{"compound": "HfZrN2", "space_group": "P-3m1", "system": "Ti substituting for Hf, 1 in 8", "method": "r²SCAN", "lattice constant a [Å]": 3.149, "lattice constant c [Å]": 10.88, "mean distance from the doped site to its 6 nearest neighbours [Å]": 2.242, "change in volume per atom [%]": -0.901}
{"compound": "Ti₅VO₁₀", "space_group": "#38", "system": "nitrogen incorporated on the oxygen sublattice (site 1 of 6), 5% N", "method": "GGA-PBEsol", "lattice constant a [Å]": 9.816, "lattice constant b [Å]": 3.836, "lattice constant c [Å]": 9.506, "mean distance from the doped site to its 4 nearest neighbours [Å]": 1.970, "change in volume per atom [%]": -0.867}
{"compound": "gallium monotelluride", "system": "neutral tellurium-on-gallium antisite defect (site 2 of 3) in a sheet, 36-atom cell", "method": "GGA-PBEsol", "remark": "doubtful", "ionization potential [eV]": 4.62}
{"compound": "Pt₃Zn₂Ni", "space_group": "#12", "method": "MACE-MPA-0 (machine-learned potential)", "bulk modulus [GPa]": 184}
{"compound": "ordered Ge₀.₂Si₀.₈", "space_group": "#8", "system": "phosphorus incorporated on the silicon sublattice (site 1 of 8), 1 in 24", "method": "GGA-PBE", "substitution energy [eV]": 0.37}
{"compound": "FeCoPtNi", "space_group": "#47", "method": "EAM (force field)", "shear modulus (Hill average) [GPa]": 51.73, "Young's modulus (Hill average) [GPa]": 142.0, "Poisson's ratio (Hill average)": 0.372}
{"compound": "Cd3SeTe2", "space_group": "P3m1", "system": "(11-20) surface, 6.9 Å film", "method": "HSE06@PBE", "theoretical band gap [eV]": 2.07}
{"compound": "ordered ZnTe₀.₅Se₀.₅", "space_group": "#8", "method": "GGA-PBEsol", "hole mass (harmonic mean over directions) [m_e]": 0.192, "shear modulus (Hill average) [GPa]": 26.20, "Young's modulus (Hill average) [GPa]": 68.13, "highest zone-centre vibration of the computed cell [cm⁻¹]": 212.6}
{"compound": "MgZn4O5", "space_group": "R3m", "method": "r2SCAN+D3(BJ)", "remark": "doubtful: it includes the strain energy of another functional's geometry", "formation energy [eV per atom]": -1.90}
{"compound": "InB2N3", "space_group": "P3m1", "system": "Sn substituting for In (site 2 of 2), 1 in 8", "method": "revPBE+D3(BJ)", "remark": "doubtful: it includes the strain energy of another functional's geometry", "substitution energy [eV]": 0.19}
{"compound": "Ga₂InN₃", "space_group": "#156", "method": "mBJ", "theoretical widest gap near the Fermi level [eV]": 1.516, "theoretical gap between filled and empty levels [eV]": 1.516}
{"compound": "Cr3S4", "space_group": "C2/m", "system": "(001) surface, 10.4 Å film", "method": "GGA-PBE", "remark": "not the ground state", "net magnetic moment [μB per atom]": 1.15}
{"compound": "YSc₃AlN₅", "space_group": "#8", "system": "manganese incorporated on the scandium sublattice (site 3 of 3), 1 in 9", "method": "r²SCAN", "net spin moment of the cell [μB]": 4, "largest spin moment on one atom [μB]": 3.381}
{"compound": "dirhodium phosphide", "space_group": "#225", "method": "LDA", "density of states within about 0.4 eV of the Fermi level [states/eV per atom]": 0.360}
{"compound": "LiAsSe₂", "space_group": "#12", "method": "r²SCAN", "hole mass (harmonic mean over directions) [m_e]": 0.314}
{"compound": "GaAl3O6", "space_group": "R3", "method": "revTPSS", "theoretical widest gap near the Fermi level [eV]": 4.916, "theoretical gap between filled and empty levels [eV]": 4.916, "measured": "GaAl3O6 (alloy, R-3c): band gap = 7.88 eV (film, XPS energy-loss onset)"}